Simulation summary

According to HSE06, kesterite Cu2HgSnS4 has a calculated band gap of 0.69 eV. In the lab, Cu2HgSnS4 (I-42m) shows a band gap of 0.9 eV (powder, diffuse reflectance).
According to LDA, C6H10N4O (space group #2) has a calculated band gap of 3.77 eV.
According to HSE06, Ba2SrI6 (space group #189) (under uniaxial strain of +1.6% in the [11-20] direction) has a calculated band gap of 3.78 eV.
According to B1WC, CFN (space group #44) (at 2 GPa) has a calculated band gap of 7.29 eV.
According to AM05, VMoPd8 (space group #83) has a calculated band gap of 0.00 eV.
At the HSE06 level, CsTlTcFCl5 (space group Imm2) (remark: doubtful: the run may have ended in a false, metastable or unconverged electronic or spin state) shows a calculated band gap of 0.00 eV.
According to HSE12s, SrMg2PbTe4 (space group #10) has a calculated band gap of 1.20 eV.
At the HISS level, Nb5Se4 (space group I4/m) (+1.5% uniaxial strain along [100]) shows a calculated band gap of 0.00 eV. As measured, unstrained Nb5Se4 (I4/m) has a band gap of 0 eV (a metal, no gap).